DFT results

- CoFe2O2F4 [P21/c]: r²SCAN+U heat of formation -2.17 eV/atom
- AgGaS4Si [I-4, No. 82]: PBEsol, Reuss's bound at 300 K BR (300 K, PBEsol) 41 GPa
- U3P2S4 [Pmmn]: DFT-r2SCAN density ρ 8.18 g cm⁻³, formation energy with respect to competing phases 8 meV/atom, cohesive energy per atom 5.48 eV/atom, density of states at the Fermi level 0.57 per eV per atom
- Cl4SSm2 [C2/c, No. 15]: DFT-PBE (remark: 4f moments left out) net magnetic moment μ 0.00 μB/atom
- Cu2TcO4Cl3 [C2]: a learned potential energy difference E_alt − E_crystal for the most stable alternative structure found by a search (both relaxed solely with a machine-learning potential) -30 meV/atom
- Li4S7Ta2 [Cm, No. 8]: DFT-r2SCAN heat of formation -1.25 eV/atom
- AgCsFe2Te4 [P2, No. 3]: r²SCAN linear response linear-response magnon bandwidth W 183 meV, linear-response Curie–Weiss temperature ΘCW -1575 K, magnon velocity vm calculated by the linear-response method 77.2 km/s
- NbO4Rh [P-1, No. 2]: DFT-r2SCAN heat of formation -2.03 eV/atom
- MnO7P2Rb2 [Cm, No. 8]: r²SCAN+U net magnetic moment μ 0.00 μB/atom
- BaAl2S4 [Cccm]: DFT-PBE heat of formation -1.51 eV/atom
- I4La10Pb3 [P31m, No. 157]: DFT-r2SCAN cell volume per atom 33.1 Å^3/atom
- Cs2MgI2Br2 [I4/mmm]: DFT-r2SCAN net magnetic moment μ 0.00 μB/atom
- CsCrCl3 (cesium chromium trichloride) [Cc, No. 9]: r²SCAN+U+rVV10 calculated bandgap energy 0.95 eV
- CuKSe4 [P212121, No. 19]: DFT-r2SCAN −ΔE_rxn for O2 uptake 3.14 eV per molecule, relative mass taken up as O2 in the first step 3.0 %
- AsMg3N [Imma, No. 74]: r²SCAN, on the structure from r²SCAN high-frequency dielectric constant calculated with r2SCAN 8.52
- Gd4ScN5 [R-3m]: DFT-r2SCAN heat of formation -1.81 eV/atom
- Hg4Ni [Im-3m, No. 229], treated as non-magnetic: r²SCAN+rVV10 modulus of rigidity (G) 37 GPa, Young's modulus of elasticity 96 GPa
- Cs2Sb2Si [Ibam, No. 72]: r²SCAN+rVV10 heat of formation -0.46 eV/atom
- CaF5Mn [C2/c, No. 15]: DFT-r2SCAN maximum local magnetic moment 3.20 μB, saturation magnetization 0.00 T, E(lowest non-FM order) − E(FM) -28 meV per magnetic atom
- KIO4 [I41/a]: rev-vdW-DF2 density ρ 3.71 g cm⁻³, formation energy with respect to competing phases 104 meV/atom [measured: density = 3.618 g/cm³ (tetragonal, 288 K)]
- TaMnBe [Cmcm]: DFT-r2SCAN maximum local magnetic moment 2.44 μB, saturation magnetization 0.00 T, magnitude of the spin polarization at the Fermi level 0.0 %, E(lowest non-FM order) − E(FM) -175 meV per magnetic atom
- Ta3Pd2Si3 [Cmcm]: DFT-PBE cell volume per atom 15.5 Å^3/atom
- double perovskite Ba2HoO6Ru: DFT-r2SCAN cell volume per atom 14.5 Å^3/atom [measured: volume = 14.51 Å³/atom (diffraction)]
- alpha-sodium metaaluminate: DFT-r2SCAN modulus of rigidity (G) 107.2 GPa, Young's modulus of elasticity 260 GPa